DFT results

At the r2SCAN meta-GGA level, P(i)^0 in tetragonal Ga4NP3 (No. 115) (32-atom host supercell) shows a largest shift of a host atom of 0.942 Å.

At the DFT (PBE) level, La(Ba) (site 3 of 3) in hexagonal Ba4Nb2O9 (No. 176) (1-in-8 replacement) (remark: doubtful) shows a net spin moment of the cell of 0.267 μB and a largest spin moment on one atom of 0.063 μB.

According to DFT (PBE), the orthorhombic HfPdSi(001) surface (No. 62) (7.6 Å slab) has a work function of 3.88 eV.

At the DFT-LDA level, the trigonal In2AsSb(11-20) surface (No. 156) (6.7 Å slab) (remark: doubtful: it includes the strain energy of another functional's geometry) shows a surface energy of 0.53 J/m2.

At the SCAN level, the wurtzite magnesium telluride(10-10) surface (15.8 Å slab) (remark: doubtful: it includes the strain energy of another functional's geometry) shows a surface energy of 0.36 J/m2.

According to DFT (PBE), Sb substituting for Ca in orthorhombic CaCl2 (Pnnm) (25% Sb) has a net spin moment of the cell of 1 μB and a largest spin moment on one atom of 0.436 μB.

At the HSE06 hybrid DFT level, Se(Br) in CdI2-type magnesium bromide (-0.5% (0001) epitaxial strain, dopant fraction 1/18) shows a computed widest gap near the Fermi level of 3.420 eV, a computed gap between filled and empty levels of 1.666 eV, a net spin moment of the cell of 1 μB and a largest spin moment on one atom of 0.500 μB. Measurements on undoped MgBr2 (P-3m1) find a band gap of 8.2 eV.

At the DFT (PBEsol) level, the α-potassium hydrogen difluoride(100) surface (11.2 Å slab) shows a surface energy of 0.24 J/m2.

According to DFT (PBE), the trigonal SrZn2Sb2(11-20) surface (No. 164) (9.1 Å slab) has a mean distance to the nearest neighbour of 2.812 Å, a distance between the film's outermost nuclei of 7.278 Å and a shortest distance between two atoms of 2.663 Å.

At the optB88-vdW level, Si(Ge) in tetragonal IrPdGe (No. 129) (1-in-8 replacement) shows a density of states within about 0.4 eV of the Fermi level of 0.642 states/eV per atom.

According to HSE06@PBE, a 2D form of monoclinic WSeS (tungsten sulfoselenide) (No. 12) (2 ML) has a computed smallest direct gap of 2.111 eV. When WSeS (alloy, P63/mmc) is measured, the optical gap is 1.77 eV (1 layer, micro-photoluminescence peak).

At the DFT (PBEsol) level, CdCr2Se4 (I41/amd) shows a lattice constant a of 7.559 Å and a lattice constant c of 10.68 Å.

At the DFT-LDA level, the (11-20) surface of RhCo (P-6m2) (6.5 Å film) shows a work function of 4.51 eV.

According to HSE06@PBE, the (100) surface of YTaO4 (P21) (10.2 Å film) has a computed band gap of 4.81 eV. In experiments on bulk YTaO4 (phase not stated), the optical gap is 5.2 eV (luminescence excitation spectrum).

According to DFT-LDA, V(S)^0 in CsGaS2-mC16 (32-atom supercell, referenced to the pure elements) (remark: doubtful: it includes the strain energy of another functional's geometry) has a defect formation energy of 2.69 eV.

According to DFT (PBEsol), the fergusonite lanthanum niobate(010) surface (No. 15) (11.4 Å slab) has an ionization energy of 6.88 eV.

At the DFT-LDA level, a substitutional vanadium impurity at the Sn site in monoclinic SnPtS3Se (No. 6) (1-in-4 replacement) (remark: doubtful: it includes the strain energy of another functional's geometry) shows a substitution energy of -0.37 eV.

At the DFT (PBE) level, tetragonal CsLiCl2 (No. 129) shows an energy of formation of -1.94 eV/atom.

At the HSE06 hybrid DFT level, the monoclinic InGaAl2Sb4(010) surface (No. 8) (8.8 Å slab) shows an electron affinity of 3.79 eV.

At the PBEsol0 level, Cu substituting for Hf in monoclinic HfO2 (P21/c) (25% Cu) shows a computed widest gap near the Fermi level of 3.914 eV, a computed gap between filled and empty levels of 1.885 eV, a net spin moment of the cell of 1 μB and a largest spin moment on one atom of 0.371 μB. As measured, undoped HfO2 (monoclinic, P21/c) has a band gap of 5.7 eV.

According to DFT (PBE), the tetragonal SrBaH4(101) surface (No. 123) (10.6 Å slab) has a computed smallest direct gap of 1.682 eV.

According to DFT (PBE), Ta3NbGe2Se2 (C2) has a mean distance from Nb to its 6 nearest neighbours of 2.632 Å and a mean distance from Ta to its 6 nearest neighbours of 2.642 Å.

At the r2SCAN+SOC level, a (10-10) slab of NbN (niobium mononitride) (~8 Å thick, outermost Nb replaced by In) shows a work function of 4.14 eV.

At the r2SCAN meta-GGA level, a (0001) slab of TaCo3 (~10 Å thick, outermost Co replaced by Ag) shows a density of states within about 0.2 eV of the Fermi level of 0.484 states/eV per atom, a spin polarisation near the Fermi level of -26.60 % and a largest spin moment on one atom of 1.007 μB.

According to revTPSS, rhombohedral CdCoSn2O6 (No. 146) (remark: doubtful: it includes the strain energy of another functional's geometry) has an energy of formation of -1.41 eV/atom.

According to DFT (PBEsol), Al(Si) (site 1 of 2) in monoclinic SnGeSi2O8 (No. 6) (25% Al doping) (remark: doubtful) has a net spin moment of the cell of 0.118 μB and a largest spin moment on one atom of 0.019 μB.

At the r2SCAN meta-GGA level, a neutral Si vacancy (site 8 of 9) in Si3C (P3m1) (36-atom cell) shows a density of states within about 0.4 eV of the Fermi level of 0.140 states/eV per atom.

At the DFT (PBE) level, Pb(Na) in monoclinic NaFeO2 (sodium ferrite) (No. 12) (1-in-8 replacement) (remark: doubtful) shows a net spin moment of the cell of 0.402 μB and a largest spin moment on one atom of 3.802 μB.

According to PBE+D3(BJ), the orthorhombic InAl2P3(010) surface (No. 44) (5.9 Å slab) (remark: doubtful: it includes the strain energy of another functional's geometry) has a surface energy of 1.18 J/m2.

According to DFT (PBE), Nb(Co)^0 in hexagonal Li2Co3NbO8 (No. 186) (28-atom host supercell) has a net spin moment of the cell of 6 μB and a largest spin moment on one atom of 2.465 μB.

According to PBE0@PBE, the trigonal AlGaN2(11-20) surface (No. 156) (7.9 Å slab) has a computed band gap of 4.15 eV.

At the DFT (PBE) level, the hexagonal InAl3(0001) surface (No. 194) (10.3 Å slab) shows a mean distance to the nearest neighbour of 2.917 Å, a distance between the film's outermost nuclei of 8.644 Å and a shortest distance between two atoms of 2.873 Å.